Simulation summary

formula & space group & case & theory & remark & result & measured \\
\hline
Al$_3$P$_2$As & Imm2 & - & revPBE+D3(BJ) & - & hole mass (harmonic mean over directions) 0.318 m_e & - \\
1T-SnSe$_2$ & - & nanosheet, 3 ML & HSE06 & - & computed band gap 1.3 eV & bulk SnSe2 (P-3m1): band gap 1.0 eV \\
Bi$_2$InSbTe$_6$ & - & nanosheet & PBEsol & - & computed widest gap near the Fermi level 0.533 eV; computed gap between filled and empty levels 0.533 eV & - \\
Hf2Zr4C3N3 & C2/m & (100) surface, 4.9 Å film & SevenNet-0 (machine-learned potential) & - & surface energy 2.9 J/m2 & - \\
Sc$_3$In$_2$GaN$_6$ & C2/m & (010) facet, 14.4-Å-thick slab & r2SCAN & - & surface energy 2.1 J/m2 & - \\
Hf$_2$Zr$_3$CN$_4$ & Cm & - & optB88-vdW & - & density of states within about 0.4 eV of the Fermi level 0.297 states/eV per atom & - \\
ordered Ge$_{0.5}$Si$_{4.5}$C$_2$ & Cm & P atom occupying a Si lattice site (site 4 of 9), on 1 of 18 sublattice sites & PBEsol & doubtful: it relaxed to a cell whose proportions differ from the given one's by over 8% & substitution energy 0.0 eV & - \\
InSn$_3$ & I4/mmm & - & revPBE & - & volume 29 Å³/atom & - \\
InAlN2 & Cm & (010) surface, 6.6 Å film & HSE06@PBE & - & ionization potential 6.1 eV & - \\
SrAu$_5$ & P6/mmm & - & AM05 & - & computed band gap 0.0 eV & - \\
ordered In$_{0.5}$Al$_{0.5}$Sb & P3m1 & neutral In on the Sb site (next to 3 Al and 1 In), 36-atom simulation cell, with respect to the elemental phases & LDA & doubtful: it includes the strain energy of another functional's geometry & formation energy 1.7 eV & - \\
HfZr & P-6m2 & (11-20) surface, 6.3 Å film & WC & doubtful & density of states within about 0.2 eV of the Fermi level 1.096 states/eV per atom & - \\
WN & P6$_3$mc & - & LDA & - & volume 11 Å³/atom & WN (P-6m2): volume 10.23 Å³/atom (diffraction) \\
AlInO$_3$ & R3c & - & PBEsol & - & formation energy -2.3 eV/atom & - \\
TiSnO$_4$ & P6$_3$mc & - & LDA & - & formation energy -2.3 eV/atom & - \\
rock-salt ScN & Fm$\bar{3}$m & (001) facet, 9.0-Å-thick slab & optB88-vdW & doubtful: it includes the strain energy of another functional's geometry & surface energy 1.5 J/m2 & - \\